Calculated properties

At the vdW-DF2 level, GaAlRh2Y (Fmm2) shows a volume of 19.1 Å³/atom.
At the MACE-MPA-0+D3(BJ) (machine-learned potential) level, GaTlCu2Se4 (I-42m) shows a bulk modulus of 59 GPa.
At the HISS level, ZnPt4La (F-43m) shows a density of states within about 0.2 eV of the Fermi level of 0.276 states/eV per atom.
According to TPSSh, HgZnS2 (Pmn21) has a theoretical band gap of 1.29 eV.
According to PET-OMat-S (machine-learned potential), ZnHg2Cd2Se5 (R3m) (+2.4% equibiaxial strain in (10-10)) has a lowest optical phonon at the zone centre (negative if imaginary) of 21.66 cm⁻¹.
At the PET-MAD-S 1.6 (machine-learned potential) level, AlScPAs (R3m) shows a volume of 24.5 Å³/atom.
At the GGA-PBEsol level, Ag2PtCuAl2 (C2) (remark: doubtful: the cells may differ in a second way, such as a distortion that only some of them made, so their differences needn't come from the stated change) shows a volume of 15.1 Å³/atom.
According to HSE, ZnTi2Ge3 (Amm2) (-2% equibiaxial strain in (100)) has a volume of 15.2 Å³/atom.
At the DFT-LDA level, ScRbTeSe (P1) (remark: doubtful) shows a mean electron mass of 0.67 m_e.
At the PET-OMAD-S (machine-learned potential) level, Al6CuRh (Cmmm) shows a volume of 14.7 Å³/atom.
According to BEEF-vdW, Ge3SSe2 (C2/c) has a volume of 22.8 Å³/atom.
In the lab, Pt2V (Immm) shows a = 2.73, b = 3.8, c = 8.323 Å (diffraction, on the paper's own axes). At the r²SCAN level, MoPt2-type Pt2V (+2% equibiaxial strain in (001)) shows a lattice constant a of 2.774 Å, a lattice constant b of 3.871 Å, a lattice constant c of 8.233 Å, a density of 16.57 g/cm³, a mean distance to the nearest neighbour of 2.696 Å and a shortest distance from Pt to its first shell of neighbours of 2.677 Å.